Simulation summary

HISS+SOC predicts that Ba₂SrCaCu intermetallic [P4/mmm] has a calculated band-gap energy of 0.0 eV.
DFT (PBEsol) predicts that Ti₃TaAl₄ intermetallic [C2] has an E_form of -0.3 eV atom⁻¹.
optPBE-vdW gives FePd₂Cu intermetallic [P4/mmm] a density of states within about 0.2 eV of the Fermi energy of 0.716 states/eV per atom, an average Fermi velocity of 4.213 10⁵ m/s, a spin polarization around the Fermi energy of -57.49 %, a Hill-averaged shear modulus G_H of 52.90 GPa, a VRH Young's modulus of 142.2 GPa and an elastic modulus C11 of 215.7 GPa.
SevenNet-l3i5 (machine-learned potential) gives the lanthanum hafnium bismuth oxide LaHfBiO₆ [P312] a volume per atom of 16 Å³ per atom.
DFT (r2SCAN) predicts that Ga₇P₃As₄ [R3m] has a calculated E_g^dir of 1.283 eV.
MS1 gives Pb₂HfOS₃ [Immm] an E_form of -1.3 eV atom⁻¹.
DFT (PBEsol) predicts that the strontium rhodium germanide SrRh₂Ge₂ [I4/mmm] has a calculated band-gap energy of 0.0 eV.
hybrid DFT (HSE06) predicts that NbPtGa intermetallic [F4̄3m] (ε_[001] = +1%, uniaxial) has a calculated band-gap energy of 1.0 eV.
QSGW predicts that In₂Al₂PAs₃ [P4̄m2] has a calculated E_g^dir of 1.887 eV.
DFT (PBEsol) predicts that Ta₃Mo₄ intermetallic [R3m] has an elastic modulus C33 of 353.8 GPa, an elastic modulus C44 of 122.8 GPa, a Poisson's ratio (Voigt–Reuss–Hill average) of 0.318, a longitudinal wave speed c_L in a polycrystal of 5.353 km/s, a shear sound speed (polycrystalline) of 2.764 km/s and an elastic Debye temperature θ_D of 364.2 K.
DFT (PBEsol) predicts that Al₅AsSb₄ [Cm] has a bulk modulus B_0 of 57 GPa.
SOGGA11-X predicts that LiBa₄B₃N₆ [Im3̄m] has a volume per atom of 18 Å³ per atom.
SevenNet-l3i5 (machine-learned potential) predicts that CaBiS₂Cl [C2/m] (remark: without LO-TO splitting) has a top zone-centre optical mode of 286 cm⁻¹.
r2SCAN+rVV10 predicts that YCuOSe [P4/nmm] (2.5 GPa) has a volume per atom of 16 Å³ per atom.
r2SCAN+rVV10 gives the cadmium sulfide CdS [P3₂21] (remark: doubtful) a highest Gamma-point phonon wavenumber of the calculated cell of 281.5 cm⁻¹.
DFT (r2SCAN) predicts that the potassium sodium lanthanum iodide KNa₂LaI₆ [R3] has an a-axis length of 8.198 Å, a lattice constant c of 22.48 Å, a volumetric mass density of 3.751 g/cm3 and a nearest-neighbor distance averaged over all atoms of 3.216 Å.
hybrid DFT (HSE06) predicts that the cadmium tin selenide CdSn₂Se₃ [P3̄m1] has a calculated E_g^dir of 0.382 eV.
PET-OMAD-S (machine-learned potential) predicts that AlB4N5 [R3m] (remark: without LO-TO splitting) has a top zone-centre optical mode of 1248 cm⁻¹.
MS-PBEl predicts that Si₄C₃Ge [P4̄3m] has a volume per atom of 13 Å³ per atom.
DFT (r2SCAN) predicts that orthorhombic GdScO₃ (ε_[100] = +3%, uniaxial) has a lowest zone-centre optic mode frequency (negative when imaginary) of 81.29 cm⁻¹.
DFT (PBEsol) gives CuBOSe [Cc] (remark: doubtful) a mean clamped-ion dielectric constant of 8.744 and a mean long-wavelength refractive index of 2.957.
As measured, Sn3O4 (P21/c) has a band gap of 2.46 eV (powder, nanostructure, UV-vis diffuse reflectance). HSE12s gives Sn3O4 [P21/c] a calculated band-gap energy of 2.4 eV.
DFT (PBEsol) gives CaHN [Pnma] a volume per atom of 11 Å³ per atom.
DFT (PBEsol) predicts that the yttrium silver sulfide YAgS₂ [P3m1] has a directionally averaged hole effective mass (harmonic mean) of 0.557 m₀, a Hill-averaged shear modulus G_H of 19.26 GPa, a VRH Young's modulus of 53.08 GPa, an elastic modulus C11 of 116.7 GPa and an elastic modulus C12 of 52.94 GPa.
SevenNet-0 (machine-learned potential) predicts that AgInGa4Te3SSe4 [Cm] has a bulk modulus B_0 of 29 GPa.
DFT (PBEsol) predicts that Zr3RuPt2 [P4/mmm] has a volume per atom of 18 Å³ per atom.
DFT (PBEsol) predicts that In5Ga2As3Bi4 [R3m] has an elastic modulus C33 of 79.15 GPa, an elastic modulus C44 of 15.90 GPa, a Poisson's ratio (Voigt–Reuss–Hill average) of 0.321, a longitudinal wave speed c_L in a polycrystal of 3.185 km/s, a shear sound speed (polycrystalline) of 1.637 km/s and an elastic Debye temperature θ_D of 172.1 K.
DFT (PBEsol) predicts that the indium gallium antimonide In₅GaSb₆ [P4̄m2] has an elastic modulus C44 of 26.50 GPa, a Poisson's ratio (Voigt–Reuss–Hill average) of 0.299, a calculated Vickers hardness (empirical relation) of 3.070 GPa, a longitudinal wave speed c_L in a polycrystal of 3.543 km/s, a shear sound speed (polycrystalline) of 1.897 km/s and an elastic Debye temperature θ_D of 195.4 K.
When Bi2Te2Se (R-3m) is measured, the band gap is 0.3 eV (n-type). evGW0@r2SCAN gives tetradymite-type Bi2Te2Se [R-3m] a calculated band-gap energy of 0.7 eV.
DFT (PBEsol) gives CuPtAl₂ intermetallic [Pmmm] a density of states within about 0.2 eV of the Fermi energy of 0.281 states/eV per atom, an average Fermi velocity of 8.066 10⁵ m/s, a Hill-averaged shear modulus G_H of 38.36 GPa, a VRH Young's modulus of 106.5 GPa, a Drude plasma energy ħω_p averaged over directions of 6.500 eV and a mean ρ_0 × λ over crystal directions of 10.61 10⁻¹⁶ Ω m².
DFT (PBEsol) predicts that HfZrHgIn [I4/mmm] (at 15 GPa) has a volume per atom of 19 Å³ per atom.
AM05 gives CaLa₂AgAl₃Ge₂ [Amm2] a density of states within about 0.2 eV of the Fermi energy of 0.454 states/eV per atom.